Computed values

* LuIn$_{3}$ in #221: LDA atomic volume 22.2 A^3/atom [observed: volume 23.59 Å³/atom (diffraction)]
* NaIF6 in R-3m: LDA atomic volume 15.4 A^3/atom
* Br in #139: rVV10 atomic volume 29.3 A^3/atom [observed: Br (Cmce): volume 31.89 Å³/atom (5 K, diffraction)]
* CoNi in #12: optB86b-vdW atomic volume 10.6 A^3/atom
* Y$_{3}$HfO in #221: HSE06 atomic volume 22.5 A^3/atom
* C18H4Cl4As4S4 in P-1: rVV10 atomic volume 15.9 A^3/atom
* CoNi3Ge2 in P4mm, +2.4% biaxial strain in the (001) plane: PET-OMat-S (machine-learned potential) atomic volume 12.7 A^3/atom
* La4As2SSe2 in C2/m, -1% uniaxial strain along [010]: r2SCAN atomic volume 28.8 A^3/atom
* La$_{4}$Se$_{3}$ in #166: r²SCAN+rVV10 atomic volume 31.1 A^3/atom
* TiAlTa2O8 in P2: PBEsol atomic volume 10.5 A^3/atom
* Ba$_{3}$SrNi$_{4}$O$_{8}$ in #44: rigid-ion Morse (force field) (remark: doubtful: it relaxed to a cell whose proportions differ from the given one's by over 8%) atomic volume 16.8 A^3/atom
* BaIrPtO$_{6}$ in #149, under biaxial strain of +0.5% in the (0001) plane: OFR2 atomic volume 15.2 A^3/atom
* Li2SiO3 in Cmc21, +1.2% uniaxial strain along [010]: LDA atomic volume 9.7 A^3/atom [observed: unstrained Li2SiO3 (Cmc21): volume 9.84 Å³/atom (diffraction)]
* Ta$_{2}$MoSe$_{4}$Te$_{2}$ in #156: r²SCAN+rVV10 atomic volume 24.1 A^3/atom
* Re$_{3}$Fe$_{2}$Ni$_{2}$ in #44, external pressure of 15 GPa: PET-OMat-S (machine-learned potential) atomic volume 12.1 A^3/atom
* MoCo$_{4}$Al$_{5}$ in #123, under biaxial strain of -1.2% in the (001) plane: r2SCAN atomic volume 12.0 A^3/atom
* N in P42/mnm: PBEsol+D3 atomic volume 19.2 A^3/atom
* Ba$_{3}$NbFe$_{2}$S$_{9}$ in #164: PET-OMat-S (machine-learned potential) atomic volume 22.3 A^3/atom
* Mo5Ag3 in Cmm2: r2SCAN atomic volume 16.2 A^3/atom
* CdSe in #194: MACE-MPA-0 (machine-learned potential) atomic volume 23.9 A^3/atom [observed: CdSe (P63mc): volume 28.05 Å³/atom (diffraction)]
* AuCuCl$_{6}$ in #148: PBEsol atomic volume 21.8 A^3/atom
* HfSiC$_{2}$ in #115: HISS atomic volume 12.9 A^3/atom
* HfCoGa$_{2}$ in #63: PET-OMat-S (machine-learned potential) atomic volume 15.3 A^3/atom [observed: HfCoGa2 (I4mm): volume 15.17 Å³/atom (diffraction)]
* NbCoGe in Pnma: SevenNet-l3i5 (machine-learned potential) atomic volume 14.3 A^3/atom